With r²SCAN+rVV10, we obtain for tetragonal ordered Hg0.25Zn0.75Te (space group I-42m, tetragonal) a volume of 29.6 Å³/atom.
With r2SCAN, we obtain for BaAu2Ga2 (space group Pnma) a net magnetic moment of 0.00 μB/atom.
With a calculation of effective masses (r²SCAN on HSE06's structure, without spin-orbit coupling), we obtain for tetragonal CuPN2 (space group I-42d, tetragonal) a density-of-states mass of the electrons of 0.42 mₑ, a density-of-states mass of the holes of 8.61 mₑ, a mean hole mass of 4.01 mₑ, an electrons' least distance to the next band, among the states near their edge of 0.23 eV, an electron mass in the lightest direction of 0.37 mₑ and an electron mass in the heaviest direction of 0.55 mₑ.
With HSE06, we obtain for Ag3PO4 (space group P-43n) a volume of 14.0 Å³/atom. As measured, it has a volume of 13.68 Å³/atom (diffraction).
With revTPSS, we obtain for hexagonal NbGe2 (niobium digermanide) (space group P6222, hexagonal) a density of 8.32 g/cm³ and a states at Fermi level of 0.50 per eV per atom. Measurements on it find a density of 8.295 g/cm³ (CrSi2 type, X-ray density).
Calculations on a (021)-oriented orthorhombic TiGaSi surface (space group Cmcm, orthorhombic) with r2SCAN yield a work function of 4.23 eV.
Calculations on a (114)-oriented tetragonal ordered W0.4Mo0.6 surface (space group I4/mmm, tetragonal) with r2SCAN yield a surface energy of 3.49 J/m2.
Calculations on triclinic Cu2Te2Se (space group P-1, triclinic) with r2SCAN yield a bulk modulus of 37 GPa.